DFT results

## Co3Ru(0001) surface [No. 194], 6.0 Å slab
PBEsol results
mean distance to the nearest neighbour: 2.427 Å
distance between the film's outermost nuclei: 3.922 Å
shortest distance between two atoms: 2.418 Å

## KHgSb [No. 194]
WC results
computed gap between filled and empty levels: 0.000 eV

## MoSSe [No. 6]
PBE+D3(BJ) results
hole mass (harmonic mean over directions): 0.865 m_e

## ordered ZnS0.5Se0.5(11-20) surface [No. 156], 5.9 Å slab
PBE+D3(BJ) results
electron affinity: 3.4 eV

## CoAs(001) surface [No. 62], 5.9 Å slab
PBE results
work function: 4.9 eV

## Ti2Ni2AlSb [No. 160], Zr-for-Ti substitution (ZrTi) (site 1 of 2), substitution level 1/8
mBJ results
computed widest gap near the Fermi level: 0.514 eV
computed gap between filled and empty levels: 0.514 eV

## Al2B3N5 [No. 160], Pb-for-Al substitution (PbAl) (site 2 of 2), substitution level 1/8
HSE06+D3(BJ) results
computed widest gap near the Fermi level: 1.440 eV
computed gap between filled and empty levels: 1.157 eV
net spin moment of the cell: 1 μB
largest spin moment on one atom: 0.283 μB

## InAlSb2 [I-42d], (110) surface, 6.7 Å film
HSE06@PBE results
electron affinity: 4.4 eV

## Sc4Co7Ge6 [No. 229], neutral Ge vacancy (VGe), 34-atom cell, μ_i = μ_i(pure element)
revPBE results
remark: doubtful: it includes the strain energy of another functional's geometry
formation energy: 2.5 eV

## antifluorite Li2Se(111) surface [No. 225], 6.9 Å slab
SCAN results
ionization energy: 4.9 eV

## NiPtO4 [P2/m]
LDA results
computed band gap: 0.3 eV

## AgRu(11-20) surface [No. 187], 5.4 Å slab
PBEsol results
surface energy: 1.6 J/m²

## NiAuSn2 [P-3m1], (10-10) surface, 10.8 Å film
PBEsol results
remark: doubtful: it includes the strain energy of another functional's geometry
surface energy: 1.0 J/m²

## InGa5N6 [No. 8], Sb-for-N substitution (SbN) (site 1 of 6), substitution level 1/18
PBE results
computed gap between filled and empty levels: 0.000 eV
computed widest gap near the Fermi level: 0.200 eV

## ordered Cd0.5Hg0.5Te [No. 8]
PBEsol results
lattice constant a: 15.25 Å
lattice constant b: 4.601 Å
lattice constant c: 12.99 Å

## W2Mo2S7Se [Cm], P substituting for S (site 4 of 7), 1 in 14
r²SCAN results
remark: doubtful: it includes the strain energy of another functional's geometry
substitution energy: 1.9 eV

## KHg2(110) surface [No. 74], 4.5 Å slab
PBE results
computed band gap: 0.0 eV
experimental value: bulk KHg2 (Imma): band gap 0 eV (a metal, no gap)

## NaAg2 [No. 227], neutral interstitial O (O_i), 24-atom supercell, Ag-rich conditions
PBE+D3(BJ) results
remark: doubtful: it includes the strain energy of another functional's geometry
formation energy: -0.9 eV

## NaNbO3 [No. 161]
PBEsol results
highest zone-centre vibration of the computed cell: 903.8 cm⁻¹

## ordered In0.5Ga0.5Sb [No. 8], Al-for-Ga substitution (AlGa) (6-fold site), substitution level 1/8
r2SCAN+rVV10 results
remark: doubtful: it includes the strain energy of another functional's geometry
substitution energy: 0.1 eV

## LaMn2Si2 [No. 139]
PBEsol results
volume: 17 Å³ per atom
experimental value: volume 18.03 Å³/atom (diffraction)

## BaS [No. 194]
PBEsol results
formation energy: -2.0 eV per atom
experimental value: BaS (Fm-3m): formation enthalpy -460 kJ/mol (298 K)

## BeFeNiSi(110) surface [No. 216], 3.8 Å slab
PET-OMat-S (machine-learned potential) results
surface energy: 2.1 J/m²

## Sn4Se5S3 [Cm], sheet, 1 layer
PBE+D3 results
remark: doubtful
electron affinity: 5.4 eV